Simulation summary

Calculations on a Se(Sb)× center in beta-KP2SbSe6 [P21, monoclinic] (40-site supercell) with CAM-B3LYP yield a theoretical gap between filled and empty levels of 3.615 eV, a net spin moment of the cell of 1 μB and a largest spin moment on one atom of 0.315 μB.
Calculations on a Ti(Hf) center in monoclinic HfGaF5 [C2/c, monoclinic] (1 in every 4 substituted) with DFT (PBEsol) yield a lattice constant a of 9.368 Å, a lattice constant b of 7.527 Å, a lattice constant c of 7.913 Å, a mean distance from the doped site to its 6 nearest neighbours of 1.883 Å and a change in volume per atom of -2.461 %.
Calculations on a V(Sc)× center (next to 2 Al, 4 In and 6 Sc) in tetragonal Sc5In2Al [I4/mmm, tetragonal] (32-atom cell, chemical potentials of the pure elements) with vdW-DF2 (remark: doubtful: it includes the strain energy of another functional's geometry) yield a formation energy of 0.85 eV.
With PET-OMAD-S (machine-learned potential), we obtain for a V(Pd)× center in tetragonal Y2Pd2Ga [P4/mbm, tetragonal] (30-atom cell, chemical potentials of the pure elements) a formation energy of 1.48 eV.
Calculations on Nb substituting for Te (6-fold site) in beta-As2Te3 [R-3m] (1 in 21) with PET-OMAD-S+D3(BJ) (machine-learned potential) yield a substitution energy of 0.82 eV.
With DFT (PBEsol), we obtain for a V(S)× center (6-fold site) in a sheet of Sb2STe2 (40-site supercell) (remark: doubtful) an electron affinity of 4.53 eV.
With vdW-DF-cx, we obtain for Ba2GaSn6 [Fm-3m] a density of states within about 0.4 eV of the Fermi level of 0.516 states/eV per atom.
With evGW0@r2SCAN, we obtain for the tetragonal ordered GaAs0.5Sb0.5 (110) surface [I-42d, tetragonal] (d_slab = 4.2 Å) a theoretical band gap of 2.75 eV. When bulk GaAs0.5Sb0.5 (alloy, F-43m) is measured, the band gap is 0.81 eV.
Calculations on tetragonal Tl4PbTe3 [I4/mcm, tetragonal] with optB88-vdW yield a theoretical widest gap near the Fermi level of 0.211 eV and a theoretical gap between filled and empty levels of 0.211 eV. When it is measured, the band gap is 0.19 eV (tetragonal, single crystal, ellipsometry / UV-vis diffuse reflectance).
With r2SCAN+rVV10, we obtain for Fe substituting for Mn in TiW2Mn [F-43m] (1 in 8) a density of states within about 0.4 eV of the Fermi level of 0.626 states/eV per atom.
Calculations on a (10-10) film of Zr6CuAs2 (about 13 Å thick (on the ordered crystal's own axes), with Ti for the outermost Zr) with hybrid DFT (HSE06) yield a density of states within about 0.2 eV of the Fermi level of 0.529 states/eV per atom, a spin polarisation near the Fermi level of 3.80 % and a largest spin moment on one atom of 1.460 μB.
Calculations on Nb2Ni [I4/mcm] with DFT (PBEsol) yield a volume of 15.2 Å³/atom.
With DFT (LDA), we obtain for a Ge(P) center (site 1 of 4) in orthorhombic ordered AlP0.625Sb0.375 [Amm2, orthorhombic] (1 in every 20 substituted) a substitution energy of 1.63 eV.
Calculations on a Pt(Al) center in 2H-CuAlO2 (1 in every 8 substituted) with hybrid DFT (HSE06) (remark: doubtful: the cell's symmetry or starting geometry may have kept it from a lower structure) yield a theoretical gap between filled and empty levels of 0.000 eV.
Calculations on a Pt(Fe) center in orthorhombic ScFeCo2Sb2 [Pmn21, orthorhombic] (1 in every 4 substituted) with DFT (PBEsol) yield a density of states within about 0.4 eV of the Fermi level of 0.585 states/eV per atom, a spin polarisation near the Fermi level of 17.02 %, a net spin moment of the cell of 10.14 μB and a largest spin moment on one atom of 2.780 μB.
Calculations on a (10-11) slab of Co2PtNi2 (≈9-Å-thick layer with the outermost Co substituted by Mn, indices in the ordered crystal's lattice basis) with DFT (PBEsol) yield a mean distance to the nearest neighbour of 2.421 Å, a height between the outermost atoms of 8.170 Å and a distance from a replaced site to the nearest atom of the rest of the film of 2.433 Å.
Calculations on a V(O)× center (site 1 of 3) in orthorhombic HfSn3O8 [Immm, orthorhombic] (24-atom cell, chemical potentials of the pure elements) with DFT (r2SCAN) yield a formation energy of 4.72 eV.
Calculations on tetragonal HfInN2 [P4/nmm, tetragonal] with hybrid DFT (HSE06) yield a density of states within about 0.4 eV of the Fermi level of 0.140 states/eV per atom.
With AM05, we obtain for a Se(C) center in Ti2AlC MAX phase (1 in every 8 substituted) a density of states within about 0.4 eV of the Fermi level of 0.455 states/eV per atom.
Calculations on Ra2TeF2 [I4/mmm] with hybrid DFT (HSE06) yield a theoretical smallest direct gap of 3.302 eV.
Calculations on a Mn(Cu) center (next to 4 Ag and 8 Al) in orthorhombic AgCu3Al12 [Fmmm, orthorhombic] (1 in every 6 substituted) with HSE03 yield a density of states within about 0.4 eV of the Fermi level of 0.284 states/eV per atom, a spin polarisation near the Fermi level of -7.58 %, a net spin moment of the cell of 4.048 μB and a largest spin moment on one atom of 4.122 μB.
Calculations on orthorhombic Cs3RbIr2Cl2Br10 [Pmm2, orthorhombic] with DFT (LDA) (remark: doubtful: the smearing may have much effect on the result) yield a spin polarisation near the Fermi level of -5.06 % and a largest spin moment on one atom of 0.164 μB.
Calculations on orthorhombic InGa3AsPSb2 [I212121, orthorhombic] with DFT (LDA) (remark: doubtful: it includes the strain energy of another functional's geometry) yield a formation energy of -0.17 eV/atom.
With LAK, we obtain for hexagonal Zr2TiN3 [P-62c, hexagonal] a density of states within about 0.4 eV of the Fermi level of 0.546 states/eV per atom.
Calculations on the orthorhombic SrAgAl2Si (010) surface [Imm2, orthorhombic] (d_slab = 8.8 Å) with DFT (PBEsol) yield a density of states within about 0.2 eV of the Fermi level of 0.346 states/eV per atom.
With hybrid DFT (HSE06), we obtain for monoclinic Si4CSnGe2 [Cm, monoclinic] a formation energy of 0.37 eV/atom.
Calculations on a V(As)× center (site 2 of 5) in monoclinic InAl5As5Sb [Cm, monoclinic] (36-site supercell) with DFT (r2SCAN) yield a mean outward shift of the defect site's first shell of neighbours of -0.232 Å and a largest shift of a host atom of 0.952 Å.
Calculations on a Si(Ga) center in tetragonal WNi6Ga [P4/mmm, tetragonal] (1 in every 4 substituted) with PET-OMat-S (machine-learned potential) yield a substitution energy of -0.13 eV.
Calculations on monoclinic ZrCrTa2C4 [C2/m, monoclinic] with DFT (PBEsol) (remark: doubtful: it relaxed to a cell whose proportions differ from the given one's by over 8%) yield a density of states within about 0.4 eV of the Fermi level of 0.355 states/eV per atom, a spin polarisation near the Fermi level of 13.05 % and a largest spin moment on one atom of 1.848 μB.
With DFT (LDA), we obtain for a Bi(Se) center (site 2 of 3) in hexagonal ordered InSe0.75S0.25 [P-6m2, hexagonal] (1 in every 18 substituted) a theoretical gap between filled and empty levels of 0.000 eV.
With DFT (r2SCAN), we obtain for tetragonal MgZr2Ti [P4/mmm, tetragonal] a volume of 21.6 Å³/atom.
Calculations on a Bi(Sn) center in hexagonal Ti2Sn [P63/mmc, hexagonal] (1 in every 12 substituted) with DFT (r2SCAN) yield a substitution energy of 0.94 eV.